[PBE] zinc blende aluminum monophosphide, +1.5% uniaxial strain parallel to [001]: lowest zone-centre optic mode frequency (negative when imaginary) = 423.3 cm-1, relative permittivity εr (electronic contribution, averaged over directions) = 8.175, static refractive index n(0) averaged over directions = 2.859, optical birefringence (extraordinary minus ordinary) = 0.019; vs measured: unstrained AlP (F-43m): electronic permittivity = 7.54, refractive index = 3.027
[r2SCAN] rock salt calcium monosulfide [Fm-3m, cubic]: temperature of fusion (T_fus) = 2698 K; vs measured: melting point = 2525 °C (cubic)
[PW91] CdHgZnTe3 [Cm, monoclinic] (remark: doubtful: it includes the strain energy of another functional's geometry): heat of formation = -0.37 eV atom⁻¹
[MACE-MPA-0 (machine-learned potential)] La2Ni8InGa [P-6m2]: Hill-averaged shear modulus GH = 47.09 GPa, E_VRH = 125.0 GPa, C11 = 173.1 GPa, C12 = 94.20 GPa, C13 = 83.31 GPa, C33 = 225.6 GPa
[PBEsol] ordered Al1.5Ga0.5O3 [Cm, monoclinic], -4.5% (010) biaxial strain: volume per atom = 9.2 Å³/atom
[WC] BaSnO2S [P4/mmm, tetragonal], under 10 GPa pressure: DOS(EF) = 0.080 states/eV per atom
[PBEsol] delta-niobium(III) nitride: mean density of states in a window of roughly ±0.2 eV centred on EF = 0.441 states/eV per atom, average electron speed at the Fermi level = 8.731 10⁵ m/s, Hill-averaged shear modulus GH = 146.0 GPa, E_VRH = 382.7 GPa, C11 = 739.5 GPa, C12 = 135.3 GPa; vs measured: shear modulus = 165 GPa (Voigt average of elastic constants measured by neutron scattering), Young's modulus = 400 GPa (sound velocity), C11 = 608 GPa (295 K, neutron scattering), C12 = 134 GPa (295 K, neutron scattering)
[LDA] ordered W0.25Mo0.75N [P-6m2, hexagonal], +3% [1-100] uniaxial strain, lateral dimensions fixed: nearest-neighbor distance averaged over all atoms = 2.146 angstrom, minimum distance from W to its nearest neighbors = 2.126 angstrom, longest W bond length in the first coordination shell = 2.146 angstrom